First-principles data

According to DFT-PBE, Sc2InAlO6 (space group R3) (R3 order with 46% unlike pairs) has a formation energy of -2.85 eV/atom.
According to DFT-PBEsol, Ni4Pt4Ge3Si5 (space group Pm, No. 6) has a formation energy of -0.58 eV/atom.
According to mBJ, Be2Cd3S5 (space group R3m, No. 160) has a hole mass (harmonic mean over directions) of 0.692 m_e.
According to DFT-PBE, TiCrCN (space group Pmmm, No. 47) has a magnetic moment of 0.00 μB/atom.
At the MACE-MPA-0 (machine-learned potential) level, MnCd3As2I2 (space group P3m1, No. 156) (uniaxial [1-100] strain of -1%) shows an energy relative to the unstrained cell of 0.324 meV/atom and a uniaxial stress, positive in tension of -0.306 GPa.
According to PET-MAD-S 1.6 (machine-learned potential), ScAl2N3 (space group P3m1, No. 156) (uniaxial [1-100] strain of +4.5%) has an energy relative to the unstrained cell of 16.29 meV/atom and a uniaxial stress, positive in tension of 9.901 GPa.
According to DFT (r2SCAN), Y2O2Te (yttrium oxytelluride) (space group I4/mmm, No. 139) has a volume of 19.2 Å³/atom.
According to SevenNet-0+D3(BJ) (machine-learned potential), HfSiN2O (space group Cc) has a formation energy of -1.93 eV/atom.
At the r²SCAN+rVV10 level, CsLiH4SO5 (space group Cm) (-1.5% biaxial strain in the (001) plane) shows an electron effective mass of 1.07 m_e.
According to DFT (r2SCAN), Hg4S2SeTe (space group P3m1) (remark: without LO-TO splitting) has a highest zone-center phonon of 264 cm-1.
According to DFT-PBE, Cs3RbF4 (space group Cmmm) (-1.5% uniaxial strain along [100]) has an energy relative to the unstrained cell of 0.655 meV/atom and a uniaxial stress, positive in tension of -0.374 GPa.
At the DFT (LDA) level, CaMn2SbBi (space group P3m1, No. 156) (uniaxially strained by +1.6% along [11-20], zero transverse strain) shows a mean distance to the nearest neighbour of 2.672 Å, a shortest distance from Ca to its first shell of neighbours of 3.096 Å and a longest distance from Ca to its first shell of neighbours of 3.177 Å.
According to PBEsol0, AgAlCl4 (silver tetrachloroaluminate) (space group P-42c, No. 112) has a computed band gap of 5.69 eV.
Experimentally, unstrained TiO2 (P42/mnm) has a volume of 10.38 Å³/atom (diffraction). At the DFT-PBEsol level, TiO2 (space group Pnma) (+1.5% biaxial strain in the (010) plane) shows a volume of 16.8 Å³/atom.
According to rev-vdW-DF2, Sn6S3SeTe2 (space group C2/m, No. 12) (at the lattice parameters of Pb6S3SeTe2) has a computed band gap of 0.00 eV.
At the DFT (r2SCAN) level, Pt2Si (diplatinum silicide) (space group P63/mmc, No. 194) (pressure: 3 GPa) shows a density of states within about 0.2 eV of the Fermi level of 0.380 states/eV per atom.